First-principles data

monoclinic ordered Sn0.5Si0.5O2 (space group C2) by GGA-PBE → formation energy -2.0 eV per atom
monoclinic Na2InCrO4 (space group C2/m) by r²SCAN → calculated band gap Eg 2.4 eV
rutile GeO2 (space group P42/mnm) by GGA-PBE → lowest q = 0 optical phonon frequency ν_opt (minus sign if imaginary) 151.5 1/cm
monoclinic HfO2 (space group P21/c), -1% uniaxial strain along [010] by PET-OMAD-S (machine-learned potential) → atomic volume 11 Å3/atom; vs lab value: unstrained HfO2 (P21/c): volume = 11.53 Å³/atom (diffraction)
HfPtGe2 (space group Pmn21), +2% biaxial strain in the (001) plane by GGA-PBE → mean density of states in a window of roughly ±0.2 eV centred on EF 0.401 states/eV per atom, total energy per atom referenced to zero strain 6.682 meV/atom, average in-plane stress (σxx + σyy)/2 (tensile > 0) 2.918 GPa
AgF (space group Pm-3m) by GGA-PBEsol → atomic volume 13 Å3/atom; vs lab value: AgF (Fm-3m): volume = 14.89 Å³/atom (diffraction)
tetragonal FeCo2Ni (space group P4/mmm), -1% uniaxial strain along [100] by MEAM (force field) → atomic volume 11 Å3/atom
6H-SiC, started as P63mc (form 2) by PBE+D3(BJ) → atomic volume 10 Å3/atom; vs lab value: volume = 10.36 Å³/atom (6-layer polytype, diffraction)
trigonal BaAg2O2 (space group P-3m1) by GGA-PBE (remark: without LO-TO splitting) → highest phonon wavenumber at q = 0 (without LO–TO splitting) 320 1/cm
Si5Ge7P16 (space group P1) by GGA-PBE → calculated band gap Eg 0.2 eV
trigonal WReS2Te2 (space group P3m1) by rVV10 → atomic volume 22 Å3/atom
TiSiO4 (space group Cmmm), -1% biaxial strain in the (001) plane by HSE → calculated minimum direct band gap 2.674 eV